Calculations on CmPS3 (space group Pnma) with r2SCAN+rVV10 yield a volume per atom of 24.2 Å³/atom.

Calculations on the barium manganese aluminum nitride Ba2MnAlN3 (space group P1, no. 1) with r²SCAN yield a volume per atom of 21.5 Å³/atom.

With r²SCAN, we obtain for the calcium titanium vanadium nitride Ca2TiVN4 (space group P21/m, no. 11) a volume per atom of 12.9 Å³/atom.

Calculations on the barium manganese mercury arsenide Ba3Mn4Hg2As4 (space group I4/mmm, no. 139) with r²SCAN yield a volume per atom of 25.2 Å³/atom.

Calculations on the Ca-Mo-Au compound CaMo4Au2 (space group R-3m, no. 166) with r²SCAN yield a volume per atom of 18.7 Å³/atom.

Calculations on Ge3MoN4 (space group P-6m2, no. 187) with r²SCAN yield a volume per atom of 14.3 Å³/atom.

With r2SCAN+U, we obtain for Br2Cs3FFeI3 (space group Pc, no. 7) a volume per atom of 40.9 Å³/atom.

Calculations on the cadmium tin molybdenum oxide CdSnMo2O6 (space group R3, no. 146) with r2SCAN+U yield a volume per atom of 12.6 Å³/atom.

With r²SCAN, we obtain for the scandium zirconium manganese silicide ScZrMn2Si2 (space group P21/c, no. 14) a volume per atom of 16.4 Å³/atom.

Measurements on AgInS2 (R-3m) find a volume of 19.76 Å³/atom (diffraction). Calculations on the silver indium sulfide AgInS2 (space group P21/m, no. 11) with r²SCAN yield a volume per atom of 22.7 Å³/atom.

With r2SCAN+rVV10, we obtain for SiAs2Se7 (space group P1) a volume per atom of 28.5 Å³/atom.

Calculations on Fe4Rh (space group I4/m) with r²SCAN yield a volume per atom of 12.4 Å³/atom.

With r2SCAN+rVV10, we obtain for Se18Si4V7 (space group C2/m, no. 12) a volume per atom of 22.0 Å³/atom.

With r²SCAN, we obtain for ordered Cs0.75Na0.25Au (space group I-43m, no. 217) a volume per atom of 36.9 Å³/atom.

Calculations on the lanthanum yttrium molybdenum nitride LaYMo2N6 (space group P21/m, no. 11) with r²SCAN yield a volume per atom of 15.5 Å³/atom.

Calculations on Y3CuTe5 (space group Cm) with r²SCAN yield a volume per atom of 32.2 Å³/atom.

With r2SCAN+rVV10, we obtain for Sr3Sn2S7 (space group Pbam) a volume per atom of 24.3 Å³/atom.

With r²SCAN, we obtain for FeBeSi2 (space group I-4m2) a volume per atom of 11.5 Å³/atom.

Calculations on Zn4BeO5 (space group P21/c) with r²SCAN yield a volume per atom of 11.0 Å³/atom.

With r²SCAN, we obtain for the lanthanum gallium oxide LaGa3O6 (space group Pnma, no. 62) a volume per atom of 11.3 Å³/atom.

With r²SCAN, we obtain for the potassium cobalt oxide K2CoO3 (space group Cmcm, no. 63) a volume per atom of 14.8 Å³/atom.

Calculations on MgMn2MoO6 (space group P21) with r2SCAN+U yield a volume per atom of 11.6 Å³/atom.

Calculations on the scandium silicide ScSi (space group Cmcm, no. 63) with r²SCAN yield a volume per atom of 19.0 Å³/atom.

With r²SCAN, we obtain for the palladium tin germanide PdSnGe (space group P3m1, no. 156) a volume per atom of 21.2 Å³/atom.